We ran PET-OMAD-S (machine-learned potential) on trigonal Te (+1.5% uniaxial strain along [1-100]) (remark: without LO-TO splitting) and found that its highest Γ-point phonon frequency is 126 1/cm. Experiment gives unstrained Te (trigonal, P3121) a highest zone-centre phonon of 140 cm⁻¹ (300 K, Raman scattering).

When Ta₃Pb₃C₄Ge₂ (P3m1) is calculated with r²SCAN+rVV10, the formation enthalpy is 0.68 eV atom⁻¹.